Within optB88-vdW, L12 MgAg3 (Pm-3m, #221) (under biaxial strain of +0.5% in the (001) plane) is found to have a minimum optical phonon frequency ω_min at the Γ point (imaginary modes negative) of 97.72 cm-1.
A sheet of Sb2SSeTe was studied in PBE+D3(BJ), where its minimum optical phonon frequency ω_min at the Γ point (imaginary modes negative) equals 49.15 cm-1.
InGa2Sb3 (I-4m2) (+2.4% biaxial strain in the (100) plane, other dimensions held) was studied in DFT-r2SCAN, where its calculated band-gap energy equals 0.00 eV.
Within MACE-MPA-0+D3(BJ) (machine-learned potential), hexagonal Rb3Cl2I (P-6m2, #187) is found to have a formation energy per atom of -1.99 eV per atom.
hexagonal TiCoSi (titanium cobalt silicide) (P-62m, #189) (-0.75% strain applied along the [0001] axis) was studied in DFT-PBEsol, where its cell parameter a equals 5.981 angstrom, its c lattice constant equals 3.657 angstrom, its volumetric mass density equals 5.932 g/cm^3, its nearest-neighbor distance averaged over all atoms equals 2.394 angstrom, its smallest first-neighbour distance of silicon equals 2.313 angstrom and its longest Si–neighbour distance in the first coordination sphere equals 2.587 angstrom.
ScInAlN3 (P3m1) was studied in MS2, where its calculated band-gap energy equals 2.05 eV.
Within DFT-PBEsol, rhombohedral ZrNbN2 (zirconium niobium nitride) (R-3m, #166) (remark: doubtful) is found to have a relative energy E_rel (reference: P3m1 ordering) of -11.23 meV/atom.
trigonal Nb2TiO6 (niobium titanium oxide) (P-3m1, #164) was studied in DFT (LDA) (remark: doubtful: it includes the strain energy of another functional's geometry), where its formation energy per atom equals -2.95 eV per atom.
Within DFT-PBEsol, monoclinic ordered In0.5Ga0.5P0.5As0.5 (Pm, #6) ((100)-plane biaxial strain: +2.4%, cell clamped out of plane) is found to have a nearest-neighbor distance averaged over all atoms of 2.463 angstrom, a smallest first-neighbour distance of indium of 2.565 angstrom and a longest In–neighbour distance in the first coordination sphere of 2.670 angstrom.
delta-AuSn (under biaxial strain of -4.5% in the (11-20) plane) was studied in DFT-PBEsol (remark: without LO-TO splitting), where its ω_max(Γ) equals 211 cm-1.
Within PBE+D3(BJ), tetragonal ordered CuCl0.5I0.5 (P4mm, #99) is found to have a bulk modulus of 25 GPa.
Within rVV10, monoclinic ordered PbGeSe1.5Te1.5 (Cm, #8) is found to have an average distance from the Ge site to its 5 nearest neighbors of 2.841 angstrom.
In the lab, TlPbI3 (Cmcm) shows a volume of 40.81 Å³/atom (diffraction). orthorhombic TlPbI3 (thallium lead iodide) (Cmcm, #63) was studied in WC, where its mean atomic volume equals 40.1 Å^3/atom.
monoclinic Sc4InAlN6 (scandium indium aluminum nitride) (C2/m, #12) (+2% strain applied along the [001] axis) was studied in DFT-r2SCAN, where its calculated band-gap energy equals 1.28 eV.
hexagonal ordered Sn0.75Si0.25 (P63mc, #186) was studied in DFT-PBE, where its volumetric mass density equals 4.961 g/cm^3, its nearest-neighbor distance averaged over all atoms equals 2.688 angstrom, its cell parameter a equals 4.485 angstrom, its c lattice constant equals 14.76 angstrom and its average distance from the Sn site to its 4 nearest neighbors equals 2.780 angstrom.
ZrWTaC3 (P3m1) was studied in DFT-r2SCAN, where its density of electronic states g(E) within roughly 0.2 eV on either side of the Fermi level equals 0.331 states/eV per atom.
Within DFT-r2SCAN, monoclinic ScAlO3 (scandium aluminum oxide) (C2/c, #15) is found to have an electron effective mass of 2.60 m0.
rhombohedral ordered Li3Cd0.5Zn0.5 (R-3m, #166) (under biaxial strain of -3.6% in the (0001) plane) was studied in TPSS, where its mean atomic volume equals 16.4 Å^3/atom.
Within DFT-PBE, orthorhombic ordered CsPbCl1.5I1.5 (Pmmm, #47) is found to have a cell parameter a of 5.699 angstrom, a unit-cell parameter b of 6.174 angstrom, a c lattice constant of 12.88 angstrom, a volumetric mass density of 4.278 g/cm^3 and a nearest-neighbor distance averaged over all atoms of 3.213 angstrom.
trigonal MgZnAsCl (P3m1, #156) (at a pressure of 3 GPa) was studied in DFT-r2SCAN, where its cell parameter a equals 4.569 angstrom, its c lattice constant equals 4.911 angstrom, its volumetric mass density equals 3.741 g/cm^3, its nearest-neighbor distance averaged over all atoms equals 2.454 angstrom, its smallest first-neighbour distance of zinc equals 2.455 angstrom and its longest Zn–neighbour distance in the first coordination sphere equals 2.455 angstrom.
rhombohedral BaGeSi (R3m, #160) was studied in DFT-PBEsol, where its density of electronic states g(E) within roughly 0.2 eV on either side of the Fermi level equals 0.349 states/eV per atom and its ⟨v_F⟩ equals 3.837 10⁵ m/s.
orthorhombic ordered PbZr0.5Ti0.5O3 (Amm2, #38) (at a pressure of 5 GPa) was studied in DFT-PBEsol, where its longest Zr–neighbour distance in the first coordination sphere equals 2.240 angstrom and its relative volume change equals -3.825 %.
In experiments on Si3N4 (amorphous) at ambient pressure, the static permittivity is 7 (low-frequency). Within DFT-PBEsol, γ-Si3N4 (Fd-3m) (at 6 GPa) is found to have a low-frequency dielectric constant of 12.1.
Within MACE-MPA-0+D3(BJ) (machine-learned potential), orthorhombic AlBN2 (Amm2, #38) (at a pressure of 2 GPa) is found to have a mean atomic volume of 10.1 Å^3/atom.
rhombohedral CaZnO2 (calcium zinc oxide) (R3m, #160) was studied in MACE-MPA-0 (machine-learned potential), where its mean atomic volume equals 15.2 Å^3/atom.
Experimentally, LiTaO3 (R3c) has a smallest direct gap of 4.9 eV (298 K). Within DFT-PBE, LiTaO3 (R-3c) is found to have a calculated minimum direct band gap of 3.115 eV.
rhombohedral ordered MgZr0.5Ti0.5O3 (R3, #146) was studied in DFT-PBEsol, where its mean atomic volume equals 10.8 Å^3/atom.
Within DFT-PBE, orthorhombic Dy2Ni2SiGe2 (Cmcm, #63) is found to have a cell parameter a of 4.082 angstrom, a unit-cell parameter b of 17.74 angstrom and a c lattice constant of 6.663 angstrom.
Within AM05, monoclinic In2GaP2As (Cm, #8) is found to have a mean atomic volume of 25.0 Å^3/atom.
Within DFT-PBEsol, tetragonal ordered LaAl0.5Ga0.5S3 (P4/mmm, #123) is found to have a calculated band-gap energy of 0.00 eV.
Zn4SnSiO8 (I-4) was studied in rigid-ion Morse (force field), where its minimum optical phonon frequency ω_min at the Γ point (imaginary modes negative) equals 95.32 cm-1.
Cs2SnI6 (Fm-3m) was studied in TPSS (remark: doubtful), where its directional harmonic mean hole mass ⟨1/m_h*⟩⁻¹ equals 1.017 m0.